compound, symmetry, theory, result, measured
RbPSe6, "Pca21, no. 29", r²SCAN, volume 30.6 Å³/atom, "volume 28.92 Å³/atom (293 K, diffraction)"
B20 MnSi, "P213, no. 198", r²SCAN+D4, spin moment of Mn 2.17 μB, "ordered moment 0.4 μB (cubic B20, for Mn, helimagnetic ordered state)"